{"formula": "trigonal Bi4GeSe7", "sg": "P-3m1, #164", "xc": "HSE06", "calculated lowest direct bandgap [eV]": 0.86, "calculated E_gap with SO coupling [eV]": 0.23}
{"formula": "tetragonal ordered Mg0.5Cd0.5Te", "sg": "P-4m2, #115", "xc": "HSE06", "calculated lowest direct bandgap [eV]": 2.36, "calculated E_gap with SO coupling [eV]": 2.08}
{"formula": "rhombohedral CuSbS3", "sg": "R-3, #148", "xc": "HSE06+D3", "calculated lowest direct bandgap [eV]": 1.10, "calculated E_gap with SO coupling [eV]": 1.08, "ρ_calc [g/cm^3]": 4.79, "signed distance to the hull of all other phases (positive above) [meV atom⁻¹]": 43}
{"formula": "tetragonal MgHgSn2As4", "sg": "I-4, #82", "xc": "HSE06", "calculated lowest direct bandgap [eV]": 0.46}
{"formula": "monoclinic Ba2VS4", "sg": "P2_1/m, #11", "xc": "r2SCAN+rVV10", "calculated lowest direct bandgap [eV]": 0.26}
{"formula": "rhombohedral PmAg3Te3", "sg": "R-3, #148", "xc": "HSE06", "remark": "4f levels left out", "calculated lowest direct bandgap [eV]": 1.79}
{"formula": "rhombohedral SrGa2O(BO3)2", "sg": "R-3c, #167", "xc": "HSE06", "calculated lowest direct bandgap [eV]": 5.75, "calculated E_gap with SO coupling [eV]": 5.74, "ρ_calc [g/cm^3]": 3.40, "signed distance to the hull of all other phases (positive above) [meV atom⁻¹]": 14}
{"formula": "rhombohedral aluminium monoselenide", "sg": "R3m, #160", "xc": "HSE06", "calculated lowest direct bandgap [eV]": 2.94, "calculated E_gap with SO coupling [eV]": 1.84}
{"formula": "rhombohedral Cs2HfW3O12", "sg": "R-3m, #166", "xc": "HSE06", "calculated lowest direct bandgap [eV]": 4.03}
{"formula": "monoclinic Ba2Ca(BO3)2", "sg": "C2/m, #12", "xc": "HSE06", "calculated lowest direct bandgap [eV]": 5.90}
{"formula": "GdF3", "sg": "Fm-3m", "xc": "HSE06", "calculated lowest direct bandgap [eV]": 8.06, "calculated E_gap with SO coupling [eV]": 7.70, "experimental value": "GdF3 (Pnma): band gap 11.0 eV (film)"}
{"formula": "trigonal AgAsTeO6", "sg": "P-31c, #163", "xc": "HSE06", "calculated lowest direct bandgap [eV]": 2.11, "calculated E_gap with SO coupling [eV]": 2.06}
{"formula": "trigonal barium copper tin sulfide", "sg": "P3_121, #152", "xc": "HSE06", "calculated lowest direct bandgap [eV]": 1.61, "calculated E_gap with SO coupling [eV]": 1.59, "experimental value": "band gap 1.88 eV (UV-vis diffuse reflectance)"}
{"formula": "NaSmF4", "sg": "P1", "xc": "HSE06", "remark": "4f levels left out", "calculated lowest direct bandgap [eV]": 9.64}
{"formula": "CuMg2GaS4", "sg": "Pmn21", "xc": "HSE06", "calculated lowest direct bandgap [eV]": 3.04}
{"formula": "orthorhombic SrNd2BeO5", "sg": "Pna2_1, #33", "xc": "HSE06", "remark": "4f levels left out", "calculated lowest direct bandgap [eV]": 5.39}